DFT (r2SCAN) run on FNaO4SZn (space group C2/c), nitrogen substitutional on oxygen (site 2 of 2), 1 out of 16 finished: calculated largest Eg near the Fermi energy = 3.206 eV, calculated energy of the lowest unoccupied state relative to the highest occupied state = 1.378 eV
hybrid DFT (HSE06) run on Pb2SSe (space group P4mm), chlorine substitutional on sulfur, 1 out of 8 finished: calculated largest Eg near the Fermi energy = 0.335 eV, calculated energy of the lowest unoccupied state relative to the highest occupied state = 0.000 eV [experiment: undoped PbS0.5Se0.5 (alloy, Fm-3m): band gap 0.33 eV (300 K)]
rVV10 run on Ga7Te10 (space group R32) finished: calculated largest Eg near the Fermi energy = 0.826 eV, calculated energy of the lowest unoccupied state relative to the highest occupied state = 0.826 eV
DFT (LDA) run on Pb6SSe2Te3 (space group P3m1), phosphorus substitutional on selenium (site 2 of 2), 1 out of 8 finished: calculated largest Eg near the Fermi energy = 0.347 eV, calculated energy of the lowest unoccupied state relative to the highest occupied state = 0.000 eV
hybrid DFT (HSE06) run on orthorhombic ZnSiN2 (space group Pna21), Mn substituting for Si, 1 in 8 finished: calculated largest Eg near the Fermi energy = 1.822 eV, calculated energy of the lowest unoccupied state relative to the highest occupied state = 1.822 eV, total magnetization of the cell = 3 μ_B, max. atomic spin moment ms = 2.677 μ_B
DD-r2SCANH run on InKO8W2 (space group P-3m1), neutral native oxygen interstitial, supercell size: 36 atoms finished: calculated largest Eg near the Fermi energy = 7.543 eV, calculated energy of the lowest unoccupied state relative to the highest occupied state = 7.543 eV
DFT-PBEsol run on KB2TaO6 (space group Pmn21), P substituting for O (site 2 of 4), 1 in 24 finished: calculated largest Eg near the Fermi energy = 1.202 eV, calculated energy of the lowest unoccupied state relative to the highest occupied state = 0.463 eV
r2SCAN+rVV10 run on AlGaN4Sc2 (space group P2/m), lead substitutional on aluminum, 1 out of 4 finished: calculated largest Eg near the Fermi energy = 1.797 eV, calculated energy of the lowest unoccupied state relative to the highest occupied state = 0.000 eV